Calculated properties

* PdAuZn intermetallic in Cm, biaxial ε∥ = -0.75%, (001) plane: HSE06 hybrid DFT average volume per atom 15.3 Å3/atom
* ZrAuGa intermetallic in F-43m: DFT (PBEsol) formation enthalpy -0.59 eV per atom
* Zn6S3TeSe2 in C2: DFT (PBEsol) me* 0.13 m0
* Heusler MnCo2Sn, +3.38% shear, axes [110] and [001]: PET-OMat-S (machine-learned potential) frequency of the lowest Γ-point optical mode (negative values denote imaginary frequencies) 195.7 1/cm
* scrutinyite (lead(IV) oxide), +2.4% shear, axes [001] and [100]: PET-MAD-S 1.6 (machine-learned potential) frequency of the lowest Γ-point optical mode (negative values denote imaginary frequencies) 83.59 1/cm
* Ta3AlB8 in P6/mmm: r2SCAN+rVV10 average DOS within approximately ±0.4 eV of the Fermi level 0.224 states/eV per atom
* rubidium zinc phosphide (RbZnP) in P-6m2: PBEsol+U+SOC calculated direct band gap 0.748 eV
* Ba2CdTeO6 in R-3, biaxial ε∥ = +3.6%, (0001) plane: HSE06 hybrid DFT calculated direct band gap 2.667 eV [experiment: unstrained Ba2CdTeO6 (I4/m): band gap = 3.3 eV (powder, diffuse reflectance)]
* zinc-blende tin carbide: AFQMC bulk elastic modulus 144 GPa
* Ni6SiGa in P4/mmm: HSE06 hybrid DFT spin polarization near the Fermi level 89.32 %, maximum atom-resolved spin moment 0.647 Bohr magnetons
* Sc7InO12 in Pm: HSE06 hybrid DFT calculated direct band gap 4.305 eV
* Mg3Hf2TiIr3Ga3 in Imm2, biaxial ε∥ = +2.4%, (001) plane: HISS calculated VBM–CBM gap 1.56 eV